{"formula": "Hf6 O13 Sn1", "sg": "No. 2", "xc": "r2SCAN", "net moment [μB per atom]": 0.0}
{"formula": "rubidium auride", "sg": "No. 63", "xc": "HSE06+D3", "calculated band gap [eV]": 0.2}
{"formula": "Ir1 Pr3 Te4", "sg": "No. 9", "xc": "r²SCAN+rVV10", "energy of formation [eV per atom]": -1.5}
{"formula": "rock-salt magnesium oxide", "xc": "r2SCAN", "volume [Å³ per atom]": 9, "observed": "volume 9.35 Å³/atom (300 K, diffraction)"}
{"formula": "Cs1 Cu2 Ge1 Zn1", "sg": "No. 129", "xc": "r²SCAN+rVV10", "bulk modulus [GPa]": 21}
{"formula": "K7Mo3O13", "sg": "Cmc21", "xc": "r²SCAN+U", "remark": "the magnetic order is undecided", "largest atomic moment [μB]": 0.94, "magnetisation [T]": 0.02, "lead of parallel spins over the best other order [meV per magnetic atom]": 0.0}
{"formula": "Ca3 Cr1 N3", "sg": "No. 176", "xc": "r2SCAN", "density [g/cm³]": 3.13, "energy above competing phases [meV/atom]": 34, "cohesive energy [eV/atom]": 4.50, "states at Fermi level [per eV per atom]": 0.29}
{"formula": "Ca1 In4 Ir1", "sg": "No. 51", "xc": "r2SCAN", "bulk modulus [GPa]": 72}
{"formula": "rock-salt manganese(II) oxide", "xc": "HSE06", "net moment [μB per atom]": 0.0}
{"formula": "monoclinic cobalt diantimonide", "xc": "r2SCAN", "energy of formation [eV per atom]": -0.1, "observed": "formation enthalpy -13 kcal/mol, or -0.188 eV/atom (single crystal, 298 K)"}
{"formula": "Br6 Gd1 In1", "sg": "No. 5", "xc": "r²SCAN+rVV10", "remark": "the magnetic order is undecided", "net moment [μB per atom]": 0.9}
{"formula": "radium telluride", "sg": "No. 221", "xc": "r²SCAN+rVV10", "net moment [μB per atom]": 0.0}
{"formula": "CsMgHfF7", "sg": "Cmcm", "xc": "r²SCAN+rVV10", "volume [Å³ per atom]": 15}
{"formula": "Chevrel-phase SnMo6Se8", "xc": "r2SCAN", "volume [Å³ per atom]": 21}
{"formula": "α-Rh2As", "xc": "r2SCAN", "density [g/cm³]": 10.11, "energy above competing phases [meV/atom]": -116, "cohesive energy [eV/atom]": 5.11, "states at Fermi level [per eV per atom]": 0.34}
{"formula": "κ-Hf9Re4B", "xc": "r2SCAN", "volume [Å³ per atom]": 19}
{"formula": "Ba2 In1 Sc1 Se5", "sg": "No. 36", "xc": "r²SCAN+rVV10", "energy of formation [eV per atom]": -1.9}
{"formula": "Mn11 Pt29", "sg": "No. 166", "xc": "r2SCAN", "volume [Å³ per atom]": 15}
{"formula": "Y3Si", "sg": "P42/n", "xc": "r2SCAN", "density [g/cm³]": 4.47, "energy above competing phases [meV/atom]": 40, "cohesive energy [eV/atom]": 4.74, "states at Fermi level [per eV per atom]": 0.80}
{"formula": "As4 Ni1 Pt1 Rb4", "sg": "No. 12", "case": "(100) facet, slab: large", "xc": "the study of adsorption in HSE06 (starting from r²SCAN's structures)", "adsorption energy of CO by HSE06 [eV]": -0.36}
{"formula": "ScPt5Si", "sg": "P4/mmm", "case": "(113) surface", "xc": "r2SCAN", "work function [eV]": 5.1}
{"formula": "Co1 Ga1 Ge3 Ni3", "sg": "No. 31", "xc": "r2SCAN", "remark": "the magnetic order is undecided", "net moment [μB per atom]": 0.0}
{"formula": "Gd3 N11 Si6", "sg": "No. 100", "xc": "r2SCAN", "bulk modulus [GPa]": 156}
{"formula": "barium metatantalate", "sg": "No. 162", "case": "hydrogen interstitial defect (H_i)", "xc": "the study of a defect (r²SCAN, against HSE06's band edges)", "defect's formation energy in mid-gap, under the growth that favours it [eV]": 0.63}
{"formula": "Cu7 Mg1 V10", "sg": "No. 38", "case": "(001) facet", "xc": "RPBE", "adsorption energy of whole CO2 in RPBE [eV]": -0.84}
{"formula": "C4 Hf6 Sn3", "sg": "No. 194", "case": "(0001) facet", "xc": "r2SCAN", "work function [eV]": 5.2}
{"formula": "Ca2 Sn1 Sr1 Te4", "sg": "No. 25", "case": "(121) facet", "xc": "r2SCAN", "surface energy [J/m²]": 0.4}
{"formula": "Ni9Au2O13", "sg": "P2/m", "case": "(001) surface, slab: large", "xc": "r2SCAN", "adsorption energy of H2O by r2SCAN [eV]": -1.83}
{"formula": "Co13 Mn8 Sb8", "sg": "No. 119", "xc": "r2SCAN", "energy of formation [eV per atom]": -0.1}
{"formula": "N1 V3 Zr3", "sg": "No. 227", "xc": "r2SCAN", "energy of formation [eV per atom]": -0.6}
{"formula": "Tl3Si26", "sg": "R3m", "xc": "r²SCAN+rVV10", "mean surface energy of the equilibrium shape [J/m²]": 0.72, "share of the equilibrium shape on its main form of face [%]": 67, "flatness of the equilibrium shape": 4.06, "elongation of the equilibrium shape": 1, "formation energy of a 5 nm particle [eV per atom]": 0.214}
{"formula": "La2 Na1 S10 Ta3 Zr2", "sg": "No. 8", "xc": "r2SCAN", "shear modulus [GPa]": 43, "Young's modulus [GPa]": 112}